First-principles data

Crystal, Space group, System, Method, Average volume per atom [Å3/atom], lab value
MnGa, Pm3̄m, -, HSE06, 16.4, -
Ra₄TeSeF₄, Cmmm, -, sX-LDA, 26.1, -
Pb4Hg2Se2TeS3, C2, -, r2SCAN, 29.4, -
chalcopyrite copper gallium selenide, -, -, PBEsol+D3, 21.5, "volume 21.76 Å³/atom (293 K, diffraction)"
Ru₃ZnSiGe, I4/mmm, -, PBEsol, 13.0, -
rock-salt barium monoxide, Fm3̄m, 1 GPa, r2SCAN, 21.0, -
CaF2-type cobalt disilicide, -, under uniaxial strain of -1% in the [111] direction, LDA, 12.2, unstrained CoSi2 (Fm-3m): volume 12.87 Å³/atom (diffraction)
CaGeF₆, Fm3̄m, -, PBEsol, 16.5, -